1. In3P2As (Imm2): DFT-PBEsol (remark: without LO-TO splitting) top zone-centre optical mode 322 cm^-1
2. SnSi3C2Ge2 (Pmm2): MACE-MPA-0 (machine-learned potential) (remark: doubtful: it relaxed to a cell whose proportions differ from the given one's by over 8%; without LO-TO splitting) top zone-centre optical mode 663 cm^-1
3. hexagonal-diamond Ge (P63/mmc), +3% uniaxial strain along [11-20]: GFN1-xTB (tight binding) (remark: without LO-TO splitting) top zone-centre optical mode 227 cm^-1; vs experiment: unstrained Ge (4-layer polytype, P63/mmc): highest zone-centre phonon 299 cm⁻¹ (powder, Raman)
4. AlYSi2O7 (C2): DFT-PBEsol (remark: without LO-TO splitting) top zone-centre optical mode 971 cm^-1
5. Ge3Si (C2/m), -2% isotropic strain within the (001) plane: GFN1-xTB (tight binding) (remark: without LO-TO splitting) top zone-centre optical mode 451 cm^-1
6. Ge9Si (I-4m2), strained +1.2% in shear between [001] and [100]: PET-MAD-S 1.6 (machine-learned potential) (remark: without LO-TO splitting) top zone-centre optical mode 384 cm^-1
7. cuprite copper(I) oxide, +2.4% biaxial (111) strain at constant perpendicular cell length: rigid-ion Morse (force field) (remark: without LO-TO splitting) top zone-centre optical mode 615 cm^-1; vs experiment: unstrained Cu2O (cuprite, Pn-3m): highest zone-centre phonon 605 cm⁻¹ (single crystal, infrared reflectance with Kramers-Kronig transformation)
8. Sn3Si2C (I-4m2): DFT-PBE (remark: without LO-TO splitting) top zone-centre optical mode 447 cm^-1
9. Ca2SbPSe6 (Fm-3m): SevenNet-0 (machine-learned potential) (remark: without LO-TO splitting) top zone-centre optical mode 253 cm^-1
10. rutile-type zirconium dioxide: rigid-ion Morse (force field) (remark: without LO-TO splitting) top zone-centre optical mode 929 cm^-1; vs experiment: ZrO2 (monoclinic, P21/c): highest zone-centre phonon 753 cm⁻¹ (powder, Raman spectroscopy)
11. ZnPbO2 (P4/nmm), +3% biaxial (001) strain at constant perpendicular cell length: DFT-PBEsol (remark: without LO-TO splitting) top zone-centre optical mode 467 cm^-1
12. NaCl-type scandium antimonide: DFT-PBEsol (remark: without LO-TO splitting) top zone-centre optical mode 221 cm^-1
13. AlB2-type tantalum diboride, -0.75% isotropic strain within the (0001) plane: DFT (LDA) (remark: without LO-TO splitting) top zone-centre optical mode 865 cm^-1
14. Hg4Se3Te (Pmm2): Stillinger-Weber (force field) (remark: without LO-TO splitting) top zone-centre optical mode 213 cm^-1
15. InGa5N6 (P3m1): DFT-PBE (remark: without LO-TO splitting) top zone-centre optical mode 693 cm^-1
16. GaAlN2 (P3m1), -1% biaxial strain in the (11-20) plane: DFT-PBEsol (remark: without LO-TO splitting) top zone-centre optical mode 714 cm^-1